How well do first-principles methods describe UPt2 (Cmcm)?

### Volume
| source | value | notes |
|---|---|---|
| DFT (PBE) | 19.49 Å³/atom | calculated |
| DFT (PBEsol) | 18.6 Å³/atom | calculated |
| SevenNet-0 (machine-learned potential) | 19.38 Å³/atom | calculated |
| DFT (r2SCAN) | 19.67 Å³/atom | calculated |
| lab | 18.61 Å³/atom | diffraction |